With HSE06 hybrid DFT, we obtain for a sheet of ZrReSe4 (C2/m) (2 layers) a calculated band gap of 0.0 eV. With HSE06@PBE, we obtain for a 2D slab of beta-indium monoselenide (2 layers) a calculated band gap of 1.7 eV. In the lab, bulk InSe (P63/mmc) shows a band gap of 1.34 eV (12 K, photoluminescence). With DD-RSH-CAM, we obtain for Bi2S3 (P31c) a calculated band gap of 1.0 eV. In experiments on Bi2S3 (Pnma), the band gap is 1.3 eV (direct). Calculations on the (0001) surface of Ta2W2Mo (R-3m) (13.7 Å film) with r2SCAN meta-GGA yield a calculated band gap of 0.0 eV. With HSE06 hybrid DFT, we obtain for SnIn5Sb3Te (P1, no. 1) a calculated band gap of 0.2 eV. Calculations on germanium(IV) sulfide (P42/nmc, no. 137) with HSE06+D3(BJ) yield a calculated band gap of 2.4 eV. As measured, GeS2 (phase not stated) has a band gap of 3.4 eV. Calculations on a 2D slab of Pt3SeS5 (Cm, no. 8) (2 layers) with N12-SX yield a calculated band gap of 1.9 eV. Calculations on a sheet of Sn2Se3Te (Pmn21) (2 layers) with HSE12s yield a calculated band gap of 0.5 eV. Calculations on Bi4S5Se (C2/m, no. 12) with DFT (PBEsol) yield a calculated band gap of 0.5 eV. Calculations on NiTaSi (R-3m, no. 166) with PBEsol+DMFT yield a calculated band gap of 0.0 eV. Calculations on SiAsS (P-1) with DFT-LDA yield a calculated band gap of 1.2 eV. With HSEsol, we obtain for Ra2LaOsO6 (Fm-3m) (remark: not the ground state) a calculated band gap of 1.7 eV.